Computed values

crystal & space group & system & functional & remark & calculated E$_g$ (direct) [eV] & expt. \\
\hline
PtHfS$_2$Se$_2$ & Pm & - & GW (G₀W₀@PBE) & - & 1.387 & - \\
zincblende zinc(II) sulfide & F$\bar{4}$3m & at 2 GPa & GW (G₀W₀@PBE) & - & 3.234 & ZnS (sphalerite, F-43m) at ambient pressure: band gap = 3.6 eV (at Γ) \\
rubidium hydroxide & P2$_1$/m & - & r2SCAN & - & 3.568 & - \\
t-zirconium oxide & - & +3% biaxial strain in the (001) plane, other dimensions held & PBE0@PBE & - & 6.408 & ZrO2 (tetragonal, P42/nmc): smallest direct gap = 5.87 eV (film, nanostructure, 5 nm layers in Al2O3 nanolaminate, Al2O3 absorption subtracted, optical transmission and reflection) \\
cadmium tellurate & F$\bar{4}$3m & at 1.5 GPa & PBE0 & - & 4.333 & - \\
epsilon-FeSi & P213 & at 6 GPa & GW (G₀W₀@PBE) & doubtful: the step to a band edge, which was taken from another method's bands, may not hold here & 0.197 & FeSi (cubic FeSi (B20), P213) at ambient pressure: smallest direct gap = 0.07 eV (single crystal, 7 K, spectroscopic ellipsometry) \\
Hg$_2$GeSe$_4$ & I$\bar{4}$ & on the lattice of Hg2SnSe4 & mBJ & - & 1.221 & unstrained Hg2GeSe4 (low-temperature tetragonal, I-4): band gap = 1.17 eV \\
Rb2LuAgI6 & Fm-3m & on the lattice of K2LuAgI6 & PBE0@PBE & - & 4.036 & - \\